Ga2GeTe (I-42d, #122) by AMSET without the carriers' screening of phonons (r²SCAN's bands fitted to HSE06's, with spin-orbit coupling) → electron mobility at 300 K (AMSET) 6347 cm²/Vs, (S²σ)_max (n-type, T = 300 K, AMSET) 8.9 μW/(cm K²), AMSET thermopower at n = 10¹⁹ cm⁻³ and T = 300 K -65 μV/K, maximum n-type thermoelectric figure of merit at 300 K for an assumed κL 0.23, AMSET-calculated n-type mobility at 300 K along the axis with the second-highest mobility 6093 cm²/Vs, intrinsic electron–polar-phonon scattering rate at 300 K 4.2 per ps
D03 Fe3Ga by r²SCAN → average volume per atom 12 A^3/atom; vs measured: Fe3Ga (Pm-3m): volume 12.45 Å³/atom (diffraction)
Pr2Cd5 (Ibam, #72) by r²SCAN (remark: 4f levels left out) → calculated energy band gap 0.0 eV
Li2ZnSi (P63/mmc, #194) by r²SCAN → current spin polarisation (positive for majority spin) 0.00 %, smallest principal value of the plasma frequency tensor 1.74 eV, free-carrier plasma frequency along the direction where it is highest 3.40 eV, ρλ product 44.5 10⁻¹⁶ Ω m², best-axis resistivity scaling figure of merit ρ0 × λ 33.2 10⁻¹⁶ Ω m², ρλ along the worst axis 138.1 10⁻¹⁶ Ω m²
LaZrIr (Cmcm, #63) by r²SCAN → magnetization M 0.0 μB per atom
TiSnO4 (Cmmm, #65) by HSE06 with independent particles, at long wavelengths → long-wavelength birefringence in the independent-particle approximation with HSE06 bands 0.170, zero-frequency refractive index n(0) from HSE06 bands in the IPA 2.10
La3BiO6 (Cmcm, #63), temperature: 300 by Boltzmann equation in r²SCAN → r²SCAN-calculated mean κph at 300 K 4.04 W/m·K, minimum principal component of κph(300 K) from the BTE at the r²SCAN level 2.41 W/m·K, highest-to-lowest directional ratio of lattice thermal conductivity κl at 300 K obtained by solving the BTE with r2SCAN force constants 2.38, average relative linewidth ⟨Γ/ω⟩ at 300 K from the r2SCAN phonon Boltzmann equation 3.19 %, fraction of the phonon thermal conductivity carried by interband tunneling at 300 K (r2SCAN BTE) 8.86 %
SrAu8Zn4 (I4/mmm, #139) by r²SCAN → magnetization M 0.0 μB per atom
BaAu2SiSe4 (I222, #23) by r²SCAN → theoretical density 6.53 g/cc, signed distance to the hull of all other phases (positive above) 7 meV per atom, cohesive energy per atom 3.82 eV/atom
Pt7Sb (Fm-3m, #225) by the bands' velocities (r²SCAN, with PBEsol's spin-orbit correction) → plasma energy ħω_p (r2SCAN) 3.16 eV
Zn2GeSiP4 (I-4, #82), temperature: 500 by r²SCAN → lattice thermal conductivity along the most conductive direction at 500 K (BTE, r2SCAN) 16.96 W/m·K, direction-averaged phonon thermal conductivity of the isotopically pure crystal at 500 K from the Boltzmann transport equation with r2SCAN 17.12 W/m·K, four-phonon (4ph) share of scattering among the phonons responsible for heat transport at 500 K from the Peierls–Boltzmann equation in r2SCAN 10.5 %, thermal-conductivity-weighted median phonon mean free path at 500 K from r2SCAN BTE calculations 321.7 nm, a-axis lattice thermal conductivity at 500 K (r2SCAN, phonon BTE) 16.96 W/m·K, b-axis κl at T = 500 K obtained by solving the BTE with the r²SCAN functional 16.96 W/m·K
NiIrP (F-43m, #216), (110) surface, without spin polarization by r²SCAN → work function 5.0 eV
CdGa4As4S (R3m, #160) by HSE → κph(300 K) along a from HSE06 Boltzmann transport calculations 20.33 W/m·K, lattice thermal conductivity along the b axis at 300 K from the Boltzmann transport equation with HSE06 20.33 W/m·K, lattice part of the thermal conductivity parallel to c at 300 K (Boltzmann transport theory, HSE06 hybrid DFT) 10.29 W/m·K, phonon MFP at 50% of cumulative κL at 300 K from the HSE06 Boltzmann transport equation 107.5 nm, direction-averaged LTC in the isotopically pure limit at 300 K (phonon BTE at the HSE06 level) 17.38 W/m·K, proportion of heat-carrying phonon scattering due to 4-phonon interactions at 300 K (Peierls-Boltzmann equation, HSE06 hybrid functional) 12.1 %
alpha-sodium cobalt oxide by r²SCAN+U → lattice thermal conductivity along the a axis at 300 K from the Boltzmann transport equation with r2SCAN+U 53.02 W/m·K, lattice contribution to the thermal conductivity along b at 300 K (Peierls–Boltzmann equation, r2SCAN with a Hubbard U correction) 53.02 W/m·K, κph ∥ c (300 K, BTE, r2SCAN with Hubbard U) 16.11 W/m·K, largest eigenvalue of κ_lat (r2SCAN+U, phonon BTE, T = 300 K) 53.02 W/m·K, mean free path at which the normalized cumulative κph reaches 0.5 at 300 K in r²SCAN+U BTE calculations 50.6 nm, average lattice thermal conductivity of the isotopically pure crystal at 300 K (BTE, r2SCAN+U) 40.74 W/m·K; vs measured: thermal conductivity 37 W/(m K) (in the basal plane, 300 K)
Cu2GaBSe4 (I-4), (121) surface by r²SCAN+rVV10 (remark: may be polar) → surface formation energy 0.7 J m⁻²
Sc4P3Se (Cmmm, #65) by r²SCAN → smallest principal value of the phonon-limited resistivity tensor at 300 K 13.95 micro-ohm cm
strontium zincate (Pnma, #62) by HSE → calculated smallest direct band-gap energy Eg,dir 3.90 eV; vs measured: SrZnO2 (Pnma): band gap 3.95 eV (nanostructure, optical absorption edge)
Al2SbAs (P-4m2, #115), (112) surface by r²SCAN+rVV10 → E_vac − E_VBM 5.3 eV
LaHS (P63/mmc) by r²SCAN → average volume per atom 18 A^3/atom
Mg2CdSeS2 (P3m1) by r²SCAN+rVV10 → theoretical density 4.37 g/cc, signed distance to the hull of all other phases (positive above) 73 meV per atom, cohesive energy per atom 3.60 eV/atom
Sc2Cu2In (P4/mbm, #127) by r²SCAN → theoretical density 6.16 g/cc, signed distance to the hull of all other phases (positive above) -36 meV per atom, cohesive energy per atom 4.07 eV/atom, electronic DOS g(EF) 0.69 per eV per atom
Ni2Se (P4/nmm, #129) by r²SCAN → magnetization M 0.0 μB per atom
Mo3Fe3C (Fd-3m) by r²SCAN → magnetization M 1.1 μB per atom
chalcopyrite cadmium germanium diarsenide by r²SCAN+rVV10 → lattice thermal conductivity along the most conductive direction at 300 K (BTE, r2SCAN) 7.07 W/m·K